| formula | space group | case | theory | remark | result | experiment |
|---|---|---|---|---|---|---|
| Ba₂O₆TiZr | No. 123 | - | DFT-LDA | - | volume 13.4 Å³/atom | - |
| MgNb₂O₉Sr₃ | No. 164 | -0.5% axial strain in the [112̄0] direction | RPBE | doubtful | orientationally averaged effective hole mass (harmonic average) 1.293 m_0 | - |
| Mg₈S₄SeTe₃ | No. 156 | - | PET-OMat-S (machine-learned potential) | - | volume 27.4 Å³/atom | - |
| 1T-IrTe₂ | - | - | rev-vdW-DF2 | - | ab-plane ρ × λ 11.08 10⁻¹⁶ Ω m²; (ρλ)_c 19.61 10⁻¹⁶ Ω m² | - |
| Al₄As₂PSb | No. 8 | - | optB86b-vdW | doubtful: it includes the strain energy of another functional's geometry | enthalpy of formation -0.41 eV atom⁻¹ | - |
| O₆Pb₂TiZr | No. 38 | - | DFT (PBEsol) | - | a 4.021 Å; b-axis lattice constant 8.008 Å; lattice constant c 8.367 Å; D_calc 8.006 g/cm^3; ⟨d_NN⟩ 2.039 Å; shortest Pb–X distance (X any atom) 2.446 Å | - |
| Ba₂OPbSr | No. 123 | (001)-plane biaxial strain: +3.6%, cell clamped out of plane | DFT (PBE) | without LO-TO splitting | highest-frequency Γ mode without LO–TO splitting 164 cm^-1 | - |
| AlNb₅Ru₇Ti | No. 38 | - | r2SCAN meta-GGA | doubtful: the average over energy may be far from the value at the Fermi level itself, and can even change the other way | near-Fermi-level density of states (DOS, window half-width ≈ 0.4 eV) 0.673 states/eV per atom | - |
| L12 InPt₃ | - | - | DFT (PBEsol) | - | enthalpy of formation -0.38 eV atom⁻¹ | - |
| TiAsCl | P3m1 | -1% biaxial strain in the (0001) plane | PBE+D3(BJ) | - | a 3.422 Å; lattice constant c 5.941 Å; D_calc 4.362 g/cm^3; ⟨d_NN⟩ 2.494 Å; minimum distance from As to its nearest neighbors 2.472 Å; maximum first-shell bond length around arsenic 2.472 Å | - |
| Ta2W3Nb | Cmm2 | - | DFT (PBEsol) | - | enthalpy of formation -0.03 eV atom⁻¹ | - |
| YGa2BN4 | P3m1 | - | PET-MAD-S 1.6 (machine-learned potential) | without LO-TO splitting | highest-frequency Γ mode without LO–TO splitting 1172 cm^-1 | - |
| cubic perovskite Br₃CsSr | - | - | DFT (PBEsol) | - | VRH Poisson's ratio 0.301; longitudinal acoustic velocity (polycrystalline average) 2.868 km s⁻¹; polycrystalline shear wave velocity 1.530 km s⁻¹; Debye temperature Θ_D from the average sound velocity 147.4 K | - |
| ordered Sn₀.₅Si₀.₅C | No. 156 | -1% axial strain in the [0001] direction | DFT (PBEsol) | - | ⟨ε_⊥⟩ 0.157 % | - |
| N₂VW | No. 44 | +0.8% axial strain in the [001] direction | DFT (PBE) | - | maximum first-shell bond length around vanadium 2.144 Å; ⟨ε_⊥⟩ -0.152 % | - |
| Zn5Sn | R32 | at 5 GPa | DFT (PBE) | - | a 4.559 Å; lattice constant c 17.17 Å; D_calc 7.184 g/cm^3; ⟨d_NN⟩ 2.625 Å; minimum distance from Sn to its nearest neighbors 2.725 Å; maximum first-shell bond length around tin 2.725 Å | - |
| FeB-type NiY | - | - | DFT (PBEsol) | - | near-Fermi-level density of states (DOS, window half-width ≈ 0.2 eV) 0.742 states/eV per atom; m.p. 1350 K | melting point 1343 K (polycrystal, time-temperature thermal analysis) |
| S₂W | No. 194 | (0001)-plane biaxial strain: +2.4% | PET-OMat-S+D3(BJ) (machine-learned potential) | - | total energy per atom referenced to zero strain 16.63 meV per atom; average in-plane normal stress (+ tensile, − compressive) 6.121 GPa | - |
| CoCu₅MnPd | No. 25 | - | PET-OMat-S (machine-learned potential) | - | G_VRH 51.49 GPa; Young's modulus E in the Hill approximation 137.5 GPa; VRH Poisson's ratio 0.335; longitudinal acoustic velocity (polycrystalline average) 4.798 km s⁻¹; polycrystalline shear wave velocity 2.392 km s⁻¹; Debye temperature Θ_D from the average sound velocity 345.1 K | - |
| chalcopyrite AlCuS₂ | No. 122 | +2% axial strain in the [100] direction | revPBE+D3(BJ) | - | conduction-band effective mass 0.21 m_0 | unstrained AlCuS2 (I-42d): electron mass 0.12 m_e (single crystal, exciton reflectivity analysis) |
| InS | C2/m | -0.5% biaxial strain in the (001) plane | PBE+D3(BJ) | - | orientationally averaged effective hole mass (harmonic average) 0.327 m_0; total energy per atom referenced to zero strain 0.297 meV per atom; average in-plane normal stress (+ tensile, − compressive) -0.407 GPa | - |
| C | Fd-3m | - | r2SCAN+D3(BJ)-ATM | - | static dielectric constant κ 5.8 | static permittivity 5.8 (diamond) |
| α-Pb3V2O8 | C2 | - | DFT (PBEsol) | - | volume 14.9 Å³/atom | Pb3V2O8 (R-3m): volume 16.27 Å³/atom (diffraction) |
| CoNbPtSi₃ | No. 26 | - | DFT (PBE) | - | highest spin magnetic moment among all atomic sites 0.000 μB | - |